| crystal | space group | case | method | remark | result | measured |
|---|---|---|---|---|---|---|
| Au | - | (111) slab, t ≈ 13 Å, outermost Au atoms replaced with Ti | PBEsol | doubtful | density of states N(E) averaged over approximately E<sub>F</sub> ± 0.2 eV 0.715 states/eV per atom | - |
| trigonal AlGaPSb | P3m1 | - | PBE | - | cell volume per atom 25.6 Å³ per atom | - |
| Hf3Zr3Si2O16 | F222 | - | LAK | doubtful: it includes the strain energy of another functional's geometry | ΔH<sub>mix</sub> relative to Zr<sub>3</sub>SiO<sub>8</sub> (P-43m) and Hf<sub>3</sub>SiO<sub>8</sub> (P-43m) 0.860 meV/atom | - |
| monoclinic MgO<sub>2</sub>Sn | P2<sub>1</sub>/m | point defect Sb<sub>Sn</sub>, 1 of 8 replaced | r2SCAN | doubtful: it includes the strain energy of another functional's geometry | substitution energy 1.52 eV | - |
| tetragonal FeNb<sub>4</sub>Si | P4/mcc | - | PBE | - | cell volume per atom 16.1 Å³ per atom | - |
| Si7GeC3Sn3 | Cm | - | PET-MAD-S 1.6 (machine-learned potential) | - | ΔE<sub>f</sub> 0.51 eV atom⁻¹ | - |
| monoclinic O<sub>10</sub>Ta<sub>3</sub>V | Pm | point defect F<sub>O</sub> (site 1 of 10), x_F = 5% | PBEsol+U | - | net magnetic moment of the simulation cell (spin only) 1 μ_B; maximum atom-resolved spin moment 0.553 μ_B | - |
| CoNi2Al3 | P4/mmm | (110) surface, 4.0 Å film | LDA | - | work function Φ 4.78 eV | - |
| chalcostibite CuS<sub>2</sub>Sb | - | (010) surface, film 3.8 angstroms in thickness | PBE | - | electron affinity 4.14 eV | CuS2Sb (Pnma): electron affinity = 3.43 eV (XPS) |
| orthorhombic CoFe<sub>5</sub> | Cmmm | point defect Ni<sub>Co</sub>, x_Ni = 11.1% | PBE | - | density of states N(E) averaged over approximately E<sub>F</sub> ± 0.4 eV 0.937 states/eV per atom; degree of spin polarisation around E<sub>F</sub> 0.47 %; net magnetic moment of the simulation cell (spin only) 119.7 μ_B; maximum atom-resolved spin moment 2.513 μ_B | - |
| PbHfS3 | Pnma | - | PBE | - | lattice constant a 9.289 Å; cell parameter along the b axis 3.775 Å; lattice parameter c 14.17 Å; ρ<sub>calc</sub> 6.442 g/cc; average nearest-neighbor distance 2.574 Å; minimum interatomic distance 2.507 Å | a = 8.988, b = 3.739, c = 13.924 Å (diffraction, on the paper's own axes), density = 6.84 g/cm³ (orthorhombic, X-ray density) |
| trigonal C<sub>2</sub>HfSi | P3m1 | (11-20) surface, film 10.1 angstroms in thickness | PET-OMAD-S (machine-learned potential) | - | γ<sub>surf</sub> 1.33 J/m2 | - |
| RuCuAl2 | Cmmm | - | LAK | - | density of states N(E) averaged over approximately E<sub>F</sub> ± 0.4 eV 0.278 states/eV per atom | - |
| monoclinic Br<sub>4</sub>CoNi | P2/m | - | rev-vdW-DF2 | - | cell volume per atom 23.2 Å³ per atom | - |
| SnSi3 | Pmma | neutral Sn interstitial, 32-atom cell | PBE | - | density of states N(E) averaged over approximately E<sub>F</sub> ± 0.4 eV 0.214 states/eV per atom | - |
| triclinic As<sub>2</sub>BiO<sub>10</sub>Sb | P-1 | - | PBEsol | - | ΔE<sub>f</sub> -0.91 eV atom⁻¹ | - |